| Crystal | Symmetry | Case | Method | Volume [Å^3/atom] | experiment |
|---|---|---|---|---|---|
| Dy$_{2}$CuAu | Fm-3m | - | DFT-HSE06 | 22.4 | - |
| LaY3Sb2Se2 | Pm | -0.5% biaxial strain in the (100) plane | DFT-HSE06 | 27.7 | - |
| Ti$_{6}$SeO$_{5}$ | P-62m | - | DFT-r2SCAN | 10.9 | - |
| PtN$_{2}$O$_{2}$ | R-3m | under an applied pressure of 3 GPa | SevenNet-l3i5+D3(BJ) (machine-learned potential) | 14.2 | - |
| CsYIn$_{2}$BrCl$_{5}$ | P1 | - | DFT-PBEsol | 34.8 | - |
| Hg3PI3 | Pm | - | DFT-HSE06 | 37.2 | - |
| ilmenite-type ZnTiO$_{3}$ | - | - | SG4 | 10.3 | - |
| HfZr$_{2}$Cu | P4/mmm | biaxial ε$_{∥}$ = +0.8%, (001) plane | rMS-RPBEl | 20.1 | - |
| ordered PbGeS$_{0.5}$Te$_{1.5}$ | R3m | - | DFT-r2SCAN | 29.7 | - |
| ordered ZrS$_{0.5}$Se$_{0.5}$Te | P3m1 | - | r²SCAN+rVV10 | 27.7 | - |
| Pb$_{2}$IrRhN$_{2}$ | Pmmm | - | DFT (LDA) | 17.9 | - |
| hexagonal GaTe | P6$_{3}$/mmc | - | HSE06+D3 | 31.1 | GaTe (C2/m): volume = 29.94 Å³/atom (diffraction) |
| NbSnPt$_{2}$Se$_{8}$ | P2/m | - | rVV10 | 23.8 | - |
| LiPbBr$_{3}$ | P2$_{1}$/m | - | r²SCAN+rVV10 | 30.7 | - |
| CdHgZn5Se7 | R3m | - | Stillinger-Weber (force field) | 24.1 | - |
| ZrMo3B4 | Pmm2 | - | DFT-r2SCAN | 11.0 | - |
| CaLa$_{2}$Zn$_{3}$ | P4/mmm | - | DFT-r2SCAN | 25.9 | - |
| LuNbS2O2 | C2 | - | DFT-PBEsol | 16.4 | - |
| AlSb | F-43m | -2% axial strain in the [111] direction | PET-OMat-S (machine-learned potential) | 29.9 | unstrained AlSb (F-43m): volume = 28.86 Å³/atom (diffraction) |
| Mg2NiCu3 | R-3m | - | DFT-HSE06 | 14.2 | - |
| PbCoCu2O4 | P4/mmm | - | DFT-PBEsol | 13.2 | - |
| ordered Al$_{0.75}$In$_{0.25}$Sb | P-43m | - | LAK | 32.3 | - |
| YNiB$_{2}$ | Amm2 | +0.75% axial strain in the [100] direction | DFT-r2SCAN | 13.7 | - |
| Mo$_{5}$Ru$_{3}$ | P4/mmm | - | DFT-PBEsol | 14.8 | - |
| ScCo2Sn | Fm-3m | at 15 GPa | DFT-r2SCAN | 13.5 | ScCo2Sn (Fm-3m) at ambient pressure: volume = 14.81 Å³/atom (diffraction) |
| Ag$_{2}$ZnSiSSe$_{3}$ | Cm | - | DFT-r2SCAN | 23.2 | - |
| AgCuGa$_{4}$ | P4/mmm | - | DFT (LDA) | 16.9 | - |
| Nb2AlC | R-3m | +3% biaxial strain in the (0001) plane | DFT-HSE06 | 15.2 | - |
| InSb | R-3m | - | optB86b-vdW | 28.4 | InSb (F-43m): volume = 33.98 Å³/atom (diffraction) |
| La$_{2}$AsO$_{2}$ | I4/mmm | - | SevenNet-l3i5 (machine-learned potential) | 21.1 | - |
| TiIr$_{5}$ | Cmmm | - | DFT-r2SCAN | 14.3 | - |
| Pt2CuIn | Fm-3m | - | HSEsol | 15.1 | - |